DFT results

SmLaSb₂Te₂ (P4mm), -1.5% biaxial strain in the (100) plane by PBEsol → c lattice constant 9.161 Å, ρ 7.597 g/cm3, average distance from each atom to its closest neighbor 3.132 Å, shortest center-to-vertex distance in the La coordination polyhedron 3.177 Å, maximum first-shell bond length around lanthanum 3.393 Å, (100) out-of-plane strain 1.299 %
Pt2NCl (P-4m2) by PBEsol (remark: doubtful) → c lattice constant 6.523 Å
Re2Cr (P-3m1), +1.2% biaxial strain in the (10-10) plane by PBE → c lattice constant 6.640 Å, ρ 16.45 g/cm3, average distance from each atom to its closest neighbor 2.670 Å, shortest center-to-vertex distance in the Cr coordination polyhedron 2.670 Å, maximum first-shell bond length around chromium 2.761 Å, (101̄0) out-of-plane strain -1.070 %
ScTaO₄ (I4̄m2), +1.5% uniaxial strain along [100] by r2SCAN → c lattice constant 10.19 Å, ρ 6.024 g/cm3, average distance from each atom to its closest neighbor 1.994 Å, shortest center-to-vertex distance in the Ta coordination polyhedron 1.962 Å, maximum first-shell bond length around tantalum 2.019 Å, average transverse strain -0.468 %
AgAu2N (P4/mmm), +0.5% biaxial strain in the (001) plane by PBEsol → c lattice constant 4.317 Å, ρ 11.21 g/cm3, average distance from each atom to its closest neighbor 2.117 Å, maximum first-shell bond length around nitrogen 2.159 Å, (001) out-of-plane strain -0.319 %
ordered AgTa₀.₅Nb₀.₅O₃ (R3), -1% biaxial strain in the (11-20) plane by PBE → c lattice constant 13.84 Å, ρ 7.838 g/cm3, average distance from each atom to its closest neighbor 2.029 Å, shortest center-to-vertex distance in the O coordination polyhedron 1.916 Å, maximum first-shell bond length around oxygen 2.129 Å, (112̄0) out-of-plane strain 1.092 %
rutile GeO₂ (P4₂/mnm), +1.6% uniaxial strain along [100] by PBEsol → c lattice constant 2.879 Å, ρ 6.111 g/cm3, average distance from each atom to its closest neighbor 1.885 Å, shortest center-to-vertex distance in the Ge coordination polyhedron 1.885 Å, maximum first-shell bond length around germanium 1.927 Å, average transverse strain -0.519 %; vs experimental value: unstrained GeO2 (argutite, P42/mnm): density 6.28 g/cm³ (from X-ray cell); unstrained GeO2 (rutile, P42/mnm): a = 4.395, c = 2.859 Å
Li₈PbO₆ (R3̄), -3% biaxial strain in the (11-20) plane by PBEsol → c lattice constant 15.18 Å, ρ 4.466 g/cm3, average distance from each atom to its closest neighbor 1.909 Å, shortest center-to-vertex distance in the O coordination polyhedron 1.835 Å, maximum first-shell bond length around oxygen 2.226 Å, (112̄0) out-of-plane strain 2.474 %; vs experimental value: unstrained Li8PbO6 (R-3): a = 5.543, c = 15.63 Å (diffraction)
WMoO6 (P4mm), at 4.5 GPa by PBE (remark: doubtful) → c lattice constant 3.964 Å, shortest center-to-vertex distance in the W coordination polyhedron 1.768 Å
δ2-MoN, -0.8% biaxial strain in the (10-10) plane by PBEsol → c lattice constant 5.606 Å, ρ 9.416 g/cm3, average distance from each atom to its closest neighbor 2.150 Å, shortest center-to-vertex distance in the Mo coordination polyhedron 2.150 Å, maximum first-shell bond length around molybdenum 2.153 Å, (101̄0) out-of-plane strain 0.594 %; vs experimental value: unstrained MoN (hexagonal): density 9.18 g/cm³ (theoretical (full) density)
C16 Zr₂Ni (I4/mcm), -4.5% uniaxial strain along [100] by PBE → c lattice constant 5.300 Å, ρ 7.266 g/cm3, average distance from each atom to its closest neighbor 2.687 Å, shortest center-to-vertex distance in the Zr coordination polyhedron 2.705 Å, maximum first-shell bond length around zirconium 3.516 Å, average transverse strain 2.114 %; vs experimental value: unstrained Zr2Ni (I4/mcm): density 7.234 g/cm³ (single crystal, 293 K); unstrained Zr2Ni (I4/mcm): a = 6.49, c = 5.252 Å
CsPt₂Se₃ (R3̄m), +2% biaxial strain in the (10-10) plane by LDA → c lattice constant 20.90 Å, ρ 7.591 g/cm3, average distance from each atom to its closest neighbor 2.620 Å, shortest center-to-vertex distance in the Se coordination polyhedron 2.433 Å, maximum first-shell bond length around selenium 2.517 Å, (101̄0) out-of-plane strain -1.206 %